When GaP (P63mc) is measured, the band gap is 2.19 eV (nanostructure, film, 10 K, photoluminescence excitation). At the DFT (LDA) level, wurtzite GaP (P63mc) (+0.5% biaxial strain in the (11-20) plane) shows a theoretical energy gap of 1.25 eV.

At the DFT-PBEsol level, LiNa₂SbSeS₃ (Cm) shows an electron effective mass m* of 0.76 mₑ.